DFT results

According to LAK, YScIn$_2$N$_4$ [Pmm2] (remark: doubtful: it includes the strain energy of another functional's geometry) has an energy of formation of -0.94 eV per atom. According to PET-OMat-S (machine-learned potential), AgAl$_7$ [C2/m] has an energy of formation of 0.01 eV per atom. According to r2SCAN+SOC, InGa2AlSb4 [C2/m] has an energy of formation of 0.06 eV per atom. According to RPA@r2SCAN, LaInSe$_2$ [R3m] has an energy of formation of -1.45 eV per atom. According to HSE06, Mn$_2$OsAl$_3$ [P4/mmm] (remark: doubtful) has an energy of formation of -0.30 eV per atom. At the MS2 level, MgZn$_2$CdTe$_2$Se$_2$ [Pm] (remark: doubtful: it includes the strain energy of another functional's geometry) shows an energy of formation of -0.65 eV per atom. According to HSE06, BaSbO3 [C2/m] has an energy of formation of -2.01 eV per atom. According to r2SCAN, CaYCuZn [F$\bar{4}$3m] has an energy of formation of -0.20 eV per atom. At the r2SCAN level, LaSeO [Cmce] shows an energy of formation of -2.84 eV per atom. At the BLYP level, CaAuGa$_6$ [P4/mmm] (remark: doubtful: it includes the strain energy of another functional's geometry) shows an energy of formation of -0.21 eV per atom. According to BEEF-vdW, SnHfV2S8 [P2/m] (remark: doubtful: it includes the strain energy of another functional's geometry) has an energy of formation of -0.87 eV per atom. At the optB88-vdW level, HfNbCSi [Pmn2$_1$] (remark: doubtful: it includes the strain energy of another functional's geometry) shows an energy of formation of -0.48 eV per atom. According to PBEsol, ZnSiN2 [P3m1] has an energy of formation of -0.61 eV per atom. According to LDA, Zr$_4$In$_2$BN [P$\bar{3}$m1] (remark: doubtful: it includes the strain energy of another functional's geometry) has an energy of formation of -0.89 eV per atom. At the SevenNet-0 (machine-learned potential) level, tetragonal silicon disulfide shows an energy of formation of -0.64 eV per atom. Experimentally, SiS2 (Ibam) has a formation enthalpy of -250 kJ/mol (298 K, thermochemical tables). According to r2SCAN, In$_6$PSb$_4$As [C2] has an energy of formation of -0.27 eV per atom.